Simulation summary

When NiAg2Cu3Sn6 [P3m1] is calculated with DFT (PBEsol), the N(E) within ~0.4 eV of E_F is 0.374 states/eV per atom.

We ran DFT (PBEsol) on YRu2NiGa4 [R-3m] (remark: without LO-TO splitting) and found that its highest optical phonon frequency at Γ is 234 cm^-1.

When Ti2FeIr2PdTl2 [P-4m2] is calculated with DFT-LDA, the N(E) within ~0.2 eV of E_F is 0.454 states/eV per atom.

We ran DFT (PBEsol) on Ga2In2P3As [I-4m2] and found that its volume per atom is 23.4 Å^3/atom.

When Pb7SnS6Se2 [P2/m] (-1.5% biaxial strain in the (100) plane) is calculated with MACE-MPA-0 (machine-learned potential), the volume per atom is 27.3 Å^3/atom.

We ran r2SCAN meta-GGA on MoSbF6 [R-3] (on the lattice of MoBiF6) and found that its total magnetic moment per atom is 0.38 μB per atom.

When CaZrPb2O6 [P4mm] is calculated with SCAN, the enthalpy of formation is -2.28 eV atom⁻¹.

We ran DFT (PBEsol) on Hf2ZrTiO8 [Pm] (ε_[001] = +1%, uniaxial) and found that its lattice parameter a is 6.290 Å, its b lattice parameter is 3.927 Å, its c is 9.527 Å, its crystallographic density D_x is 4.404 g cm⁻³, its mean nearest-neighbour (NN) spacing is 1.931 Å and its minimum first-shell distance around Ti is 1.799 Å.

When ScGaSi2 [P-3m1] is calculated with r2SCAN meta-GGA, the volume per atom is 17.7 Å^3/atom.

We ran TASK on rubidium lead trichloride [R-3] (biaxial ε_∥ = +1.6%, (11-20) plane) and found that its calculated energy band gap is 5.57 eV.

We ran SCAN+rVV10 on Ba2UCdO6 [Fm-3m] and found that its volume per atom is 16.0 Å^3/atom.

When ReNb2WSe8 [Pmm2] is calculated with DFT-LDA, the N(E) within ~0.4 eV of E_F is 0.300 states/eV per atom.

We ran r2SCAN meta-GGA on Fe2Co3Pd4 [C2/m] and found that its total magnetic moment per atom is 1.50 μB per atom.

When Sc3NbMn4 [Pmmm] is calculated with MACE-MPA-0 (machine-learned potential), the volume per atom is 16.3 Å^3/atom.

When SrZrTeO6 [P312] is calculated with HSE06 hybrid DFT, the volume per atom is 14.9 Å^3/atom.

We ran DFT (PBEsol) on UIr3B2 [P6/mmm] (ε_[0001] = +1%, uniaxial) (remark: without LO-TO splitting) and found that its highest optical phonon frequency at Γ is 660 cm^-1.

When Sr4Ca2SnGeS8 [C2/m] is calculated with PET-OMat-S (machine-learned potential), the volume per atom is 25.6 Å^3/atom.

When MnBi2FeO6 [R-3] is calculated with DFT-LDA, the total magnetic moment per atom is 0.70 μB per atom.

We ran rMS-RPBEl on Cu2Se3 [R-3m] (lattice fixed to that of Cu2Te3) and found that its N(E) within ~0.2 eV of E_F is 0.553 states/eV per atom.

When Ca3GeO [Imma] (-1% uniaxial strain along [100]) is calculated with HSE03, the calculated energy band gap is 0.46 eV. Experimentally, Ca3GeO (Imma) has an optical gap of 0.8 eV (from a Tauc plot for a direct gap, at room temperature, by diffuse reflectance, on a pressed powder).

We ran vdW-DF on Ta4ZnSnC2 [P-6m2] (on the lattice of Ta4ZnGaC2) and found that its N(E) within ~0.2 eV of E_F is 0.512 states/eV per atom.

We ran PET-OMat-S (machine-learned potential) on Cu2HfTe3 [Imm2] (remark: doubtful: the cell is unstable against strain in DFT) and found that its bulk modulus B_0 is 49 GPa.

When Tl2NbSCl5 [I4mm] is calculated with HSE06 hybrid DFT, the calculated lowest direct bandgap is 3.074 eV and the hole effective mass (harmonic mean over directions) is 0.798 m_e.

We ran HISS on rock-salt ytterbium arsenide (remark: without LO-TO splitting) and found that its highest optical phonon frequency at Γ is 164 cm^-1.